Simulation summary

Task: estimate the r2SCAN result for the (001) face of GaSi3Zr2 in #51.
Answer: work function φ 4.16 eV

Task: estimate the PBEsol result for the (11-20) face of CKLaO4 in #187.
Answer: specific surface energy 0.47 J/m^2

Q: What does r2SCAN+rVV10 give for the (201) face of BInMg2O5 in #55?
A: The IP is 5.76 eV.

Task: estimate the HSE06 result for O48Sn15Ti8W in #35 (remark: the magnetic order is undecided).
Answer: maximum local moment m_max 0.65 μ_B and saturation magnetisation μ_0M_s 0.00 T

Q: What does r2SCAN give for the (100) surface of Li3La3Sb4 in I-43d (remark: may be polar)?
A: The specific surface energy is 0.65 J/m^2.

Task: estimate the HSE06 result for Se4Te2W3 in #8.
Answer: calculated VBM–CBM gap 1.50 eV

Task: estimate the HSEsol result for AgAl23Sn12Te12 in #1.
Answer: calculated smallest valence-to-conduction band separation at the same k-point 1.01 eV, calculated Eg^SOC 0.85 eV and E_hull (compound itself excluded from the hull) 117 meV per atom

Q: What does HSE06 give for Ag2F2O6Se2Zr in #64?
A: The calculated VBM–CBM gap is 4.05 eV.
When it is measured, the band gap is 3.12 eV (powder, 295 K, diffuse reflectance).